Within r²SCAN, TiSnS4 (space group P3m1) is found to have an average electron effective mass of 0.90 m₀.
Within WC+SOC, a two-dimensional (2D) nanosheet of ZrSnSe4 is found to have a DOS near EF (about ±0.2 eV) of 0.203 states/eV per atom.
Within GGA-PBE, CuInW2O8 (space group No. 3) is found to have an incompressibility of 124 GPa.
NaNbNCl (space group No. 187) was studied in MACE-MPA-0 (machine-learned potential), where its lowest zone-center optical phonon frequency (negative if imaginary) equals -109.1 cm^-1.
InAlPSb (space group No. 25) was studied in GGA-PBE, where its cell volume per atom equals 27.8 Å³/atom.
Within GGA-PBE, Fe6GaSn (space group No. 187) is found to have a ΔEf of -0.02 eV per atom.
Within GGA-PBE, BaAg2Se2 (space group I4/mmm) (-1% biaxial strain in the (001) plane) is found to have a calculated band gap of 0.65 eV.
Within GGA-PBE, YLuAl2O6 (space group No. 164) (+1.6% equibiaxial strain in (0001), other strain components zero) (remark: doubtful) is found to have an average electron effective mass of 0.37 m₀.
Within GGA-PBEsol, YSc4N5 (space group No. 139) is found to have a ΔEf of -1.98 eV per atom.
Hg2MgSTe2 (space group Imm2) was studied in GGA-PBEsol, where its lowest zone-center optical phonon frequency (negative if imaginary) equals 13.91 cm^-1.
TaN (space group No. 194) (at the lattice parameters of MoN) was studied in GGA-PBEsol, where its mean nearest-neighbour distance equals 2.153 Å and its Ta-site bond length averaged over the 6 nearest neighbours equals 2.162 Å.
KCO2 (space group Pbam) (+1.5% shear strain between [010] and [001]) was studied in GGA-PBE (remark: doubtful), where its harmonic mean of the directional hole effective masses equals 2.989 m₀.
Within GGA-PBE, Al2AsSb (space group No. 156) is found to have a unit-cell parameter a of 4.219 Å, a c of 6.955 Å, a density of 3.883 g/cm3, a mean nearest-neighbour distance of 2.545 Å, a shortest Al–neighbor distance in the first coordination shell of 2.496 Å and a maximum distance from Al to its first-shell neighbors of 2.696 Å.
Within GGA-PBE, K2MgHfO4 (space group No. 12) (uniaxial [001] strain of -1%) is found to have a calculated band gap of 3.71 eV.
Within LDA, Sn2Si3C4Ge (space group P3m1) is found to have a DOS near EF (about ±0.2 eV) of 0.157 states/eV per atom.
Within PET-OMAD-S (machine-learned potential), rock-salt CdS is found to have a cell volume per atom of 19.7 Å³/atom. In the lab, CdS (F-43m) shows a volume of 24.81 Å³/atom (diffraction).